{"compound": "Pt3Fe5", "space_group": "C2/m", "method": "SevenNet-0 (machine-learned potential)", "remark": "without LO-TO splitting", "highest zone-center phonon [cm-1]": 202}
{"compound": "CdBa2As2", "space_group": "Ibam", "method": "r²SCAN", "volume [Å³/atom]": 32.9, "experiment": "CdBa2As2 (Cmc21): volume 32.18 Å³/atom (150 K, diffraction)"}
{"compound": "KRb3Li4Te4", "space_group": "P-1", "method": "PBEsol+D4", "remark": "doubtful", "hole mass (harmonic mean over directions) [m_e]": 0.737}
{"compound": "Pt4Ni3Fe", "space_group": "I4/mmm", "method": "EAM (force field)", "elastic constant C44 [GPa]": 88.03, "Poisson's ratio (Hill average)": 0.381, "longitudinal speed of sound in a polycrystal [km/s]": 4.152, "transverse speed of sound in a polycrystal [km/s]": 1.822, "elastic Debye temperature [K]": 262.8}
{"compound": "Ge8S3Se4Te", "space_group": "P4/mmm", "method": "TM", "remark": "doubtful: it includes the strain energy of another functional's geometry", "formation energy [eV/atom]": -0.16}
{"compound": "AgKO2", "space_group": "Pmmm", "method": "HSE12", "calculated band gap [eV]": 2.83}
{"compound": "Hf2AlLiO6", "space_group": "Pmm2", "method": "GGA-PBEsol", "formation energy [eV/atom]": -2.96}
{"compound": "C18H14O2Se2", "space_group": "P-1", "system": "P = 1 GPa", "method": "rVV10", "remark": "without LO-TO splitting", "highest zone-center phonon [cm-1]": 3117}
{"compound": "Ta3SnSi", "space_group": "Cmmm", "method": "r²SCAN", "remark": "doubtful", "density of states within about 0.2 eV of the Fermi level [states/eV per atom]": 0.509}
{"compound": "C6H12Se2", "space_group": "P-1", "system": "P = 0.5 GPa", "method": "r²SCAN+D3(BJ)", "electron effective mass [m_e]": 2.46}
{"compound": "ZnIrFe2", "space_group": "Cmmm", "system": "FM configuration", "method": "HSE", "magnetic moment [μB/atom]": 1.71}
{"compound": "LaClAt2", "space_group": "R3m", "system": "+1% biaxial strain in the (0001) plane", "method": "HSE06+D3", "electron effective mass [m_e]": 0.72}
{"compound": "CoPTe", "space_group": "P2_13", "method": "PET-OMAD-S (machine-learned potential)", "shear modulus (Hill average) [GPa]": 88.23, "Young's modulus (Hill average) [GPa]": 217.0, "elastic constant C11 [GPa]": 277.7, "elastic constant C12 [GPa]": 61.69, "elastic constant C44 [GPa]": 77.06, "Poisson's ratio (Hill average)": 0.230}
{"compound": "AlMnSc", "space_group": "Imma", "method": "GGA-PBEsol", "density of states within about 0.2 eV of the Fermi level [states/eV per atom]": 0.938, "largest spin moment on one atom [μB]": 1.801}
{"compound": "Sc2MnAgC", "space_group": "P4/mmm", "method": "PET-OMat-S (machine-learned potential)", "remark": "not the ground state", "shear modulus (Hill average) [GPa]": 65.15, "Young's modulus (Hill average) [GPa]": 159.4, "elastic constant C11 [GPa]": 211.3, "elastic constant C12 [GPa]": 24.84, "elastic constant C13 [GPa]": 31.89, "elastic constant C33 [GPa]": 272.7}
{"compound": "PdCu8", "space_group": "I4/mmm", "system": "+1.2% uniaxial strain along [001]", "method": "LDA", "remark": "doubtful: the k-mesh, or the interpolation on it, may be too coarse", "density of states within about 0.2 eV of the Fermi level [states/eV per atom]": 0.282}
{"compound": "Al3Co6Y2B", "space_group": "P-6m2", "system": "keeping the Y2Ir6Al3B lattice", "method": "mTASK", "density of states within about 0.4 eV of the Fermi level [states/eV per atom]": 0.410, "spin polarisation near the Fermi level [%]": 11.04, "largest spin moment on one atom [μB]": 1.764}
{"compound": "C3H5AuFN", "space_group": "P2_1/m", "method": "HSE06+D3", "volume [Å³/atom]": 11.2}
{"compound": "Ir5Sc4Y", "space_group": "P4/mmm", "system": "ε_biax = +0.8% in the (001) plane", "method": "GGA-PBEsol", "remark": "doubtful: the k-mesh, or the interpolation on it, may be too coarse", "energy relative to the unstrained cell [meV/atom]": 2.038, "mean in-plane stress, positive in tension [GPa]": 2.506}
{"compound": "AgNCO", "space_group": "Cmcm", "system": "P = 8 GPa", "method": "HSE06+D3", "calculated band gap [eV]": 2.84, "experiment": "AgNCO (Cmcm) at ambient pressure: optical gap 4.0 eV (optical)"}
{"compound": "AlInSrS4", "space_group": "P4/nbm", "method": "HSE", "electron effective mass [m_e]": 0.34}
{"compound": "Hg4Se3S", "space_group": "Cc", "method": "HSE12", "onset of strong absorption (10 per μm) [eV]": 3.063, "refractive index at 589 nm": 2.998, "extinction coefficient at 589 nm": 0.000, "refractive index at 193 nm": 1.723, "extinction coefficient at 193 nm": 2.322}
{"compound": "FeLaMg2Ba", "space_group": "P4/mmm", "method": "PBEsol+DMFT", "largest lasting moment of a d shell in the paramagnet [μB]": 0.565, "largest instantaneous moment of a d shell [μB]": 1.776, "mass enhancement of the quasiparticles": 1.337}
{"compound": "AlCuPt2", "space_group": "P2/m", "method": "HSE", "remark": "doubtful: it includes the strain energy of another functional's geometry", "formation energy [eV/atom]": -0.61}
{"compound": "WTiNa2N4", "space_group": "I-4", "method": "r²SCAN", "remark": "doubtful", "hole mass (harmonic mean over directions) [m_e]": 1.599}
{"compound": "C5FeS5", "space_group": "C2/c", "method": "r²SCAN+rVV10", "hole mass (harmonic mean over directions) [m_e]": 2.005}
{"compound": "Ca2Ir2Al", "space_group": "Immm", "system": "-1.5% uniaxial strain along [001]", "method": "r²SCAN", "volume [Å³/atom]": 20.3}
{"compound": "Sr4PSbICl", "space_group": "P-1", "system": "P-1 configuration", "method": "GGA-PBEsol", "calculated band gap [eV]": 1.18}
{"compound": "Mg2NF", "space_group": "I4_1/amd", "method": "r²SCANh", "calculated smallest direct gap [eV]": 3.697}
{"compound": "Hg2PdMg4", "space_group": "R-3m", "method": "HSE", "remark": "without LO-TO splitting", "highest zone-center phonon [cm-1]": 246}
{"compound": "alpha-Zn3P2", "system": "-2.4% axial strain in the [001] direction", "method": "r²SCAN", "lattice constant a [Å]": 8.097, "lattice constant c [Å]": 11.04, "density [g/cm³]": 4.736, "mean distance to the nearest neighbour [Å]": 2.338, "shortest distance from P to its first shell of neighbours [Å]": 2.310, "longest distance from P to its first shell of neighbours [Å]": 2.576, "experiment": "unstrained Zn3P2 (tetragonal D5_9 type, P42/nmc): density 4.55 g/cm³; unstrained Zn3P2 (tetragonal, P42/nmc): a = 8.1, c = 11.45 Å"}
{"compound": "Cu2USi2", "space_group": "I4/mmm", "method": "PET-OMat-S (machine-learned potential)", "elastic constant C44 [GPa]": 80.76, "Poisson's ratio (Hill average)": 0.262, "longitudinal speed of sound in a polycrystal [km/s]": 4.859, "transverse speed of sound in a polycrystal [km/s]": 2.760, "elastic Debye temperature [K]": 365.5}